First-principles data

Compound & Space group & Case & measured & Method & Remark & Result \\
\hline
TiTe5 & Cmcm & (010) surface & - & r2SCAN+D4 & - & work function 4.48 eV \\
ZnSbO$_{3}$F & Cm & - & - & r2SCAN+rVV10 & - & modulus of rigidity (G) 75 GPa; Young's modulus 198 GPa \\
Pb$_{7}$Cr$_{8}$SnO$_{32}$ & P1 & - & - & DFT (r2SCAN) & - & formation energy from the elements -1.75 eV/atom \\
paramontroseite VO$_{2}$ & Pnma & - & VO2 (monoclinic M1, P21/c): bulk modulus = 194 GPa (single crystal, 300 K, single-crystal XRD equation of state) & r2SCAN+U & - & bulk elastic modulus 146 GPa \\
CsKSe2 & Pmmn & - & - & r2SCAN+rVV10 & - & net magnetization 0.00 Bohr magnetons per atom \\
Bi$_{2}$V$_{4}$O$_{13}$ & Cmc2$_{1}$ & - & - & r2SCAN+rVV10 & - & formation energy from the elements -2.22 eV/atom \\
Al$_{7}$Si$_{4}$As$_{7}$ & P3m1 & neutral vacancy on the aluminum sublattice, Al-rich & - & DFT (r2SCAN) & - & ΔE$_{f}$ 3.22 eV \\
Mg$_{5}$Mn$_{2}$O$_{8}$ & Immm & - & - & hybrid DFT (HSE06) & - & calculated band gap 2.35 eV \\
Nb$_{5}$Si$_{3}$ & I4/mcm & - & density = 7.104 g/cm³ (α, Cr5B3 type, from lattice parameters) & DFT (r2SCAN) & - & crystal density 7.13 g/cm³; energy above the convex hull of competing phases 44 meV/atom; energy of cohesion 6.46 eV/atom; DOS at the Fermi level 0.47 per eV per atom \\
KCaGd$_{2}$ScHfO$_{8}$ & P$\bar{4}$2$_{1}$m & - & - & DFT (r2SCAN) & the magnetic order is undecided & max. atomic moment 6.86 μ_B; magnetic polarization J 0.00 T; energy of the lowest non-ferromagnetic order relative to the ferromagnetic state -1 meV per magnetic atom \\
CdIn$_{2}$SiP$_{4}$ & I$\bar{4}$2m & (102) surface plane & - & r2SCAN+rVV10 & - & VBM depth below vacuum 5.58 eV \\
ZnGaAl$_{2}$SiN$_{5}$ & P2$_{1}$ & - & - & hybrid DFT (HSE06) & - & calculated minimum direct band gap 4.85 eV; calculated band-gap energy (incl. SOC) 4.84 eV; crystal density 4.53 g/cm³; energy above the convex hull of competing phases 9 meV/atom \\
AlCr2VO6 & R3 & (01-15) surface & - & DFT (r2SCAN) & - & specific surface energy 1.80 J/m2 \\
CuAlO(AsO4) & P21/m & - & - & r2SCAN+U+rVV10 & - & energy of exfoliation 30.1 meV/Å^2; exfoliation energy without dispersion correction 14.5 meV/Å^2 \\
Sc$_{2}$O$_{3}$ & R$\bar{3}$c & - & Sc2O3 (bixbyite, Ia-3): band gap = 6.3 eV & hybrid DFT (HSE06) & - & calculated band gap 6.03 eV \\
Na4Al3Ge3O12(NO2) & Cc & - & - & DFT (r2SCAN) & - & formation energy from the elements -2.20 eV/atom \\